r²SCAN gives CuBiSF2 in #63 a calculated minimum direct band gap with spin-orbit coupling of 1.77 eV. r²SCAN gives ZnTlLiSe2 in #12 a calculated minimum direct band gap with spin-orbit coupling of 1.82 eV. r²SCAN gives Cs3NaRe6(CN)6Se8 in Pmn21 a calculated minimum direct band gap with spin-orbit coupling of 2.09 eV. r2SCAN+rVV10 predicts that C6H16Cl2P2Sn in P-1 has a calculated minimum direct band gap with spin-orbit coupling of 3.67 eV. r²SCAN predicts that Ir2TaYSb2 in #31 has a calculated minimum direct band gap with spin-orbit coupling of 1.22 eV. r2SCAN+rVV10 predicts that HgBaBr4 in #88 has a calculated minimum direct band gap with spin-orbit coupling of 2.63 eV. r2SCAN+rVV10 gives HfCe2Sr3P6 in #12 a calculated minimum direct band gap with spin-orbit coupling of 0.72 eV. r2SCAN+rVV10 gives AgCs2ICl6 in #139 a calculated minimum direct band gap with spin-orbit coupling of 0.13 eV. r²SCAN predicts that HfAg2S3 in #12 has a calculated minimum direct band gap with spin-orbit coupling of 1.43 eV. r²SCAN gives ThVO4Br in C2/m a calculated minimum direct band gap with spin-orbit coupling of 2.12 eV. r²SCAN gives AcRhH6 in R-3m a calculated minimum direct band gap with spin-orbit coupling of 2.79 eV. r2SCAN+rVV10 predicts that NiK2Sb2 in #63 has a calculated minimum direct band gap with spin-orbit coupling of 0.21 eV. r²SCAN predicts that YTaP2O12S in #9 has a calculated minimum direct band gap with spin-orbit coupling of 3.60 eV. r²SCAN gives RhSr3TlO6 in #167 a calculated minimum direct band gap with spin-orbit coupling of 0.94 eV. r²SCAN gives Fe4ThAs12 in #204 a calculated minimum direct band gap with spin-orbit coupling of 1.11 eV. r2SCAN+rVV10 gives InAg2TlCl6 in #146 a calculated minimum direct band gap with spin-orbit coupling of 2.56 eV. r2SCAN+rVV10 predicts that GaTlCl4 in #11 has a calculated minimum direct band gap with spin-orbit coupling of 4.50 eV. r2SCAN+rVV10 predicts that In2BaTe4 in #97 has a calculated minimum direct band gap with spin-orbit coupling of 1.42 eV. In experiments on NbScPb2O6 (alloy, Pm-3m), the band gap is 3.2 eV (optical absorption edge). r²SCAN predicts that NbScPb2O6 in #14 has a calculated minimum direct band gap with spin-orbit coupling of 2.61 eV. r2SCAN+rVV10 predicts that TlLiCs2Br6 in #225 has a calculated minimum direct band gap with spin-orbit coupling of 0.90 eV. r²SCAN predicts that WNa3O4F in #62 has a calculated minimum direct band gap with spin-orbit coupling of 5.24 eV. r2SCAN+rVV10 gives BaPb2B2O6 in #147 a calculated minimum direct band gap with spin-orbit coupling of 3.56 eV. r2SCAN+rVV10 gives AuAlSe2 in C2 a calculated minimum direct band gap with spin-orbit coupling of 2.09 eV. r2SCAN+rVV10 gives BiBa6P2Br3 in #12 a calculated minimum direct band gap with spin-orbit coupling of 0.56 eV. r2SCAN+rVV10 predicts that TiRb2Sb2Se6 in #12 has a calculated minimum direct band gap with spin-orbit coupling of 0.65 eV. r²SCAN predicts that PbI2O6 in #14 has a calculated minimum direct band gap with spin-orbit coupling of 3.55 eV. r2SCAN+rVV10 predicts that Ta6Ba11S26 in #1 has a calculated minimum direct band gap with spin-orbit coupling of 0.91 eV. r²SCAN predicts that LiSr2BiS4 in Imma has a calculated minimum direct band gap with spin-orbit coupling of 1.80 eV. r2SCAN+rVV10 predicts that Rb2PtI4Cl2 in C2/m has a calculated minimum direct band gap with spin-orbit coupling of 0.88 eV. r²SCAN gives VThN3 in #1 a calculated minimum direct band gap with spin-orbit coupling of 1.32 eV. r2SCAN+rVV10 gives Mg3LaSb3 in #148 a calculated minimum direct band gap with spin-orbit coupling of 1.50 eV. r²SCAN predicts that Rh2PbK2O6 in #12 has a calculated minimum direct band gap with spin-orbit coupling of 1.68 eV.